Computed values

Formula, Space group, System, Method, Remark, Result, experimental value
PdSb3Zr2, No. 115, -, DFT (PBEsol), -, electronic density of states near the Fermi level (within about 0.2 eV) 0.543 states/eV per atom, -
fluorite-type PtSn2, No. 225, +2% isotropic strain within the (111) plane, PET-OMAD-S (machine-learned potential), without LO-TO splitting, highest-frequency Γ mode without LO–TO splitting 144 cm⁻¹, -
Cl6MgZn2, No. 12, -, PET-MAD-S 1.6+D3(BJ) (machine-learned potential), -, enthalpy of formation -1.68 eV/atom, -
CuInZr, No. 186, -, HSEsol, without LO-TO splitting, highest-frequency Γ mode without LO–TO splitting 222 cm⁻¹, -
Ga4AlAs3N2, C2, at 16 GPa, HISS, -, theoretical minimum direct band gap 1.946 eV, -
CuNi2Sn, No. 139, +1% isotropic strain within the (001) plane, HSE06 hybrid DFT, doubtful: it relaxed to a cell whose proportions differ from the given one's by over 8%, cell volume per atom 13.0 A^3/atom, unstrained CuNi2Sn (Fm-3m): volume = 13.05 Å³/atom (diffraction)
Gd6O12Te, No. 148, -, HSEsol, -, theoretical band gap 4.41 eV, -
Ge2InO7Sc, No. 5, -, DFT-LDA, doubtful: it includes the strain energy of another functional's geometry, enthalpy of formation -2.38 eV/atom, -
Mg4NiTl, No. 97, -, HSE06 hybrid DFT, -, electronic density of states near the Fermi level (within about 0.2 eV) 0.316 states/eV per atom, -
anatase titanium(IV) oxide, -, applied [100]–[001] shear of +3%, r2SCAN meta-GGA, without LO-TO splitting, highest-frequency Γ mode without LO–TO splitting 633 cm⁻¹, "unstrained TiO2 (anatase, I41/amd): highest zone-centre phonon = 639 cm⁻¹ (powder, Raman)"
KLiMgO2, No. 12, -, DFT (PBEsol), -, compression modulus 59 GPa, -
C4Nb3Zr, No. 139, -, SevenNet-l3i5 (machine-learned potential), without LO-TO splitting, highest-frequency Γ mode without LO–TO splitting 602 cm⁻¹, -
CoIO6Sr, No. 149, -, BLYP, -, compression modulus 84 GPa, -
AlNa3P2, No. 72, -, PBE0, -, theoretical band gap 2.83 eV, -
wurtzite beryllium telluride, -, -0.75% isotropic strain within the (11-20) plane, GW (G0W0 from r2SCAN), -, theoretical minimum direct band gap 3.880 eV, unstrained BeTe (F-43m): smallest direct gap = 4.1 eV (298 K)
Sn2ZrS4Se2, P3m1, -, r2SCAN+D3(BJ), -, enthalpy of formation -0.94 eV/atom, -
ordered PbS0.4Te0.6, No. 12, -, r2SCAN meta-GGA, -, hole conductivity effective mass (directional harmonic mean) 0.141 m_e, -
ordered Sr0.5Ca0.5PbTe0.5Se0.5S, No. 6, -, r2SCAN meta-GGA, -, cell volume per atom 29.3 A^3/atom, -
ScZrTi2P2, I4mm, -, DFT (PBEsol), without LO-TO splitting, highest-frequency Γ mode without LO–TO splitting 361 cm⁻¹, -
indium monoantimonide-IV, No. 63, uniaxial strain ε = +1.2% along [100], AM05, -, electronic density of states near the Fermi level (within about 0.4 eV) 0.385 states/eV per atom, -
AlNi3Pt4, No. 139, -, r2SCAN meta-GGA, -, electronic density of states near the Fermi level (within about 0.4 eV) 0.822 states/eV per atom; spin polarization near the Fermi level -54.06 %; highest phonon frequency at q = 0 for the cell used in the calculation 296.5 cm⁻¹; largest on-site spin moment 0.945 μB, -
Ag2In2MgSr, No. 164, applied [1-100]–[0001] shear of +1.5%, r2SCAN+SOC, -, electronic density of states near the Fermi level (within about 0.2 eV) 0.394 states/eV per atom; strain energy Es 0.289 meV atom⁻¹; σ_shear 0.254 GPa, -
cubic dicalcium stannide, No. 225, uniaxial strain ε = -1% along [001], DD-RSH-CAM, -, theoretical minimum direct band gap 1.104 eV, unstrained Ca2Sn (Pnma): band gap = 0.9 eV (298 K)
Al2O6W, No. 162, "-3.6% biaxial strain parallel to (0001), zero out-of-plane strain", r2SCAN meta-GGA, -, average nearest-neighbor distance ⟨dNN⟩ 1.845 angstrom; shortest Al–neighbor distance in the first coordination shell 1.839 angstrom; longest Al–neighbour distance in the first coordination sphere 1.839 angstrom, -